| Compound | Symmetry | Case | Theory | Remark | Result | lab value |
|---|---|---|---|---|---|---|
| In2GaP2As | I-4m2 | Si substituting for Ga, 1 in 5 | DFT-HSE06 | - | calculated widest gap near the Fermi level 1.055 eV; calculated gap between filled and empty levels 0.000 eV | - |
| Ta2Mo3S5Se5 | P1 | Sb substituting for Mo (next to 4 S and 2 Se), 1 in 6 | DFT-HSE06 | - | density of states within about 0.4 eV of the Fermi level 0.246 states/eV per atom | - |
| IGZO | R3m | Sr-for-In substitution (Sr<sub>In</sub>), 1 in 4 | r²SCAN+D4 | - | net spin moment of the cell 1 μB; largest spin moment on one atom 0.078 μB | - |
| MnCoPtGa | - | (110)-oriented film, about 8 Å thick, with Fe for the outermost Co | DFT-r2SCAN | - | work function 4.61 eV | - |
| Pb3Se2Te | P-3m1 | (11-20) surface, 8.8 Å film | optB88-vdW | doubtful: it includes the strain energy of another functional's geometry | surface energy 0.41 J/m² | - |
| La<sub>2</sub>YLuO<sub>6</sub> | R3 | - | DFT-HSE06 | - | volume 15.8 Å³ per atom | - |
| BeZn<sub>4</sub>S<sub>5</sub> | R3m | - | DFT-r2SCAN | - | volume 18.6 Å³ per atom | - |
| ordered TaSe<sub>1.5</sub>Te<sub>0.5</sub> | P-6m2 | - | r²SCAN+D3(BJ) | - | lattice constant a 3.499 Å; lattice constant c 26.50 Å | - |
| β-KP<sub>2</sub>BiSe<sub>6</sub> | - | Ge-for-Bi substitution (Ge<sub>Bi</sub>), 1 in 4 | r²SCAN+rVV10 | doubtful: it includes the strain energy of another functional's geometry | substitution energy 1.68 eV | - |
| Zr<sub>3</sub>TaN<sub>2</sub> | Cmcm | neutral O interstitial defect (O<sub>i</sub>), 24-atom cell | DFT-r2SCAN | - | density of states within about 0.4 eV of the Fermi level 0.416 states/eV per atom | - |
| Ti<sub>2</sub>Si | P31m | - | DFT-r2SCAN | - | density of states within about 0.4 eV of the Fermi level 0.633 states/eV per atom | - |
| ZrNb<sub>3</sub>N<sub>4</sub> | P-6m2 | F-for-N substitution (F<sub>N</sub>) (next to 6 Nb), 1 in 16 | DFT-HSE06 | - | substitution energy 2.01 eV | - |
| PtPd<sub>5</sub>(11-20) surface | P-6m2 | 8.2 Å film | DFT-r2SCAN | - | surface energy 1.82 J/m² | - |
| TaGe2 | P3212 | W substituting for Ta, 1 in 9 | DFT-HSE06 | - | density of states within about 0.4 eV of the Fermi level 0.253 states/eV per atom | - |
| SrCa<sub>2</sub>Zn<sub>2</sub>Si<sub>2</sub>(11-20) surface | R-3m | 8.3 Å film | HSE12s | doubtful: it includes the strain energy of another functional's geometry | surface energy 0.91 J/m² | - |
| cadmium stannate(110) surface | C2/m | 12.5 Å film | HISS+SOC | - | ionization potential 7.78 eV | - |
| Y<sub>4</sub>AgIn | P4/mmm | - | DFT-HSE06 | - | density of states within about 0.4 eV of the Fermi level 0.974 states/eV per atom | - |
| tetragonal yttrium niobate | I4<sub>1</sub>/a | - | r²SCAN+D3(BJ) | - | calculated band gap 4.36 eV | YNbO4 (monoclinic fergusonite, C2/c): band gap 4.56 eV (powder, 300 K, diffuse reflectance) |
| Mg<sub>4</sub>NiZn | Fmmm | Au-for-Zn substitution (Au<sub>Zn</sub>), 1 in 4 | DFT-r2SCAN | - | density of states within about 0.4 eV of the Fermi level 0.388 states/eV per atom | - |
| Cd2HgSSe2 | I-4m2 | - | PET-MAD-S 1.6 (machine-learned potential) | - | volume 27.9 Å³ per atom | - |
| Mg<sub>2</sub>ScZn | I4/mmm | - | DFT-r2SCAN | - | density of states within about 0.4 eV of the Fermi level 0.477 states/eV per atom | - |
| CuIn<sub>5</sub> | I4/mcm | - | DFT-r2SCAN | - | lattice constant a 7.007 Å; lattice constant c 11.40 Å; density 7.567 g/cm³; mean distance to the nearest neighbour 2.899 Å; shortest distance between two atoms 2.850 Å | - |
| PtPd3 | I4/mmm | (100) surface, 5.8 Å film | r²SCAN+SOC | - | work function 5.18 eV | - |
| NaCl-type gallium nitride(110) surface | - | 10.5 Å film | DFT-PBEsol | - | surface energy 1.96 J/m² | - |